DFT results

Within r2SCAN, at 300 K with vibrations, calcite-type InBO3 [R-3c] is found to have a volume at 300 K with vibrations by r2SCAN of 10.59 Å³ per atom. Experimentally, it has a volume of 10.36 Å³/atom (296 K, diffraction).

Within r2SCAN, at 300 K with vibrations, TiNiIr2 [P4/mmm] is found to have a volume at 300 K with vibrations by r2SCAN of 13.49 Å³ per atom.